DFT results

## ordered AlSb₀.₅P₀.₅ (P3m1)
r²SCAN results
theoretical energy band gap: 0.71 eV

## Mg₂HgSSe₂ (I4̄m2)
PBEsol results
min. optical phonon freq. at Γ (imag. as negative): 32.72 cm-1

## LiRuIn₂ (Fm3̄m)
PBEsol results
DOS within ~0.2 eV of E_F: 0.494 states/eV per atom
average electron speed at the Fermi level: 6.454 10⁵ m/s
VRH shear modulus G: 46.19 GPa
E_VRH: 121.5 GPa
elastic stiffness coefficient c11: 137.6 GPa
elastic stiffness coefficient c12: 95.33 GPa

## TiNbMoRu (F4̄3m)
r²SCAN results
DOS within ~0.2 eV of E_F: 0.763 states/eV per atom
average electron speed at the Fermi level: 4.116 10⁵ m/s
VRH shear modulus G: 93.98 GPa
E_VRH: 247.1 GPa
elastic stiffness coefficient c11: 403.4 GPa
elastic stiffness coefficient c12: 131.5 GPa

## L12 Ni₃Ge
PBEsol results
a-axis lattice constant: 3.525 Å
ρ: 9.429 g cm⁻³
average nearest-neighbor distance: 2.493 Å
shortest Ge nearest-neighbour distance: 2.493 Å
longest Ge–neighbour distance in the first coordination sphere: 2.493 Å
measured: a = 3.57 Å (ordered Cu3Au type)

## α-titanium (P6₃/mmc)
r²SCAN results
⟨ρλ⟩ (orientational average): 12.02 10⁻¹⁶ Ω m²
basal-plane ρλ: 13.01 10⁻¹⁶ Ω m²
ρλ product along [001]: 10.42 10⁻¹⁶ Ω m²
isotropic Poisson ratio (VRH): 0.305
longitudinal sound velocity v_l (polycrystalline): 6.401 km s⁻¹
polycrystalline transverse sound velocity: 3.392 km s⁻¹
measured: Poisson's ratio = 0.35 (298 K), longitudinal speed of sound = 6070 m/s (298 K), transverse speed of sound = 3125 m/s, or 3.125 km/s (298 K)

## LaIn₃ (Pm3̄m)
PBE results
DOS within ~0.2 eV of E_F: 0.505 states/eV per atom

## rutile germanium dioxide (P4₂/mnm), +3% biaxial strain in the (100) plane
rigid-ion Morse (force field) results
strain-induced change in total energy: 26.49 meV atom⁻¹
⟨σ_∥⟩ (tension positive): 14.48 GPa

## zincblende zinc oxide
RPBE results
average volume per atom: 12.8 Å^3/atom
measured: ZnO (P63mc): volume = 11.90 Å³/atom (293 K, diffraction)

## MgAgSb (F-43m)
r²SCAN results
DOS within ~0.2 eV of E_F: 0.115 states/eV per atom

## antifluorite potassium hexachloroplatinate (Fm3̄m)
PBEsol results
bulk elastic modulus: 16 GPa

## NbRuAl2 (I-4m2)
SevenNet-0 (machine-learned potential) results
elastic stiffness coefficient c11: 162.9 GPa
elastic stiffness coefficient c12: 203.3 GPa
elastic stiffness coefficient c13: 158.9 GPa
elastic stiffness coefficient c33: 239.7 GPa
elastic stiffness coefficient c44: 28.93 GPa